DFT results

CsRbAu2 (P4/mmm, #123) | PET-MAD-S 1.6 (machine-learned potential) | average volume per atom: 36.4 Å^3/atom
InGaAl2P4 (R3m, #160) | PET-OMAD-S (machine-learned potential) | average volume per atom: 21.5 Å^3/atom
Zn4Se2TeS (I-42m) | GGA-PBEsol | average volume per atom: 22.8 Å^3/atom
zircon-type ScPO4 | GGA-PBEsol | average volume per atom: 10.5 Å^3/atom; vs experimental value: volume = 10.50 Å³/atom (diffraction)
Si2GeSn (P3m1, #156) | GGA-PBEsol | average volume per atom: 23.9 Å^3/atom
AlIn2GaAs2P2 (Cmm2, #35) | PBEsol+D3(BJ) | average volume per atom: 23.4 Å^3/atom
Cs3RbO2 (R-3m, #166) | LDA | average volume per atom: 29.8 Å^3/atom
InAl3N4 (P3m1, #156) | PET-MAD-S 1.6 (machine-learned potential) | average volume per atom: 11.6 Å^3/atom
TlAg (Pm-3m) | r2SCAN+D3(BJ) | average volume per atom: 22.1 Å^3/atom
ZrTiSi2O8 (P1, #1) | PET-OMat-S (machine-learned potential) | average volume per atom: 21.8 Å^3/atom
NaLaZr2O6 (Imm2, #44) | r²SCAN | average volume per atom: 13.5 Å^3/atom
TiNbRu4Al2 (R-3m, #166) | PET-OMat-S (machine-learned potential) | average volume per atom: 14.5 Å^3/atom
tetragonal TlInSe2 (I4/mcm, #140) | PET-OMAD-S (machine-learned potential) | average volume per atom: 27.1 Å^3/atom; vs experimental value: volume = 27.77 Å³/atom (diffraction)
Bi3SbS2TeSe3 (Cm, #8) | rev-vdW-DF2 | average volume per atom: 28.5 Å^3/atom
LiTaO3 (C2/m, #12) | MACE-MPA-0 (machine-learned potential) | average volume per atom: 12.5 Å^3/atom; vs experimental value: LiTaO3 (R3c): volume = 10.57 Å³/atom (293 K, diffraction)
BaSeS3 (P21/m, #11) | GGA-PBEsol | average volume per atom: 25.9 Å^3/atom
1T-SnS2 | rVV10 | average volume per atom: 23.6 Å^3/atom
ScSbSe2Te (R3m, #160) | PBE+D3(BJ) | average volume per atom: 26.2 Å^3/atom
Zr2BC2 (Fmmm, #69) | PET-OMAD-S (machine-learned potential) | average volume per atom: 11.7 Å^3/atom
altaite (PbTe) | GGA-PBEsol | average volume per atom: 33.3 Å^3/atom; vs experimental value: volume = 33.36 Å³/atom (120 K, diffraction)
Co2GeSi (P21, #4) | PET-OMat-S (machine-learned potential) | average volume per atom: 11.7 Å^3/atom
Ge3Sn3N8 (P-6) | GGA-PBEsol | average volume per atom: 14.2 Å^3/atom
Bi2O2Se (I4/mmm, #139) | GGA-PBEsol | average volume per atom: 18.2 Å^3/atom; vs experimental value: volume = 18.49 Å³/atom (diffraction)
InAlAsSb (R3m, #160) | GGA-PBE | average volume per atom: 29.9 Å^3/atom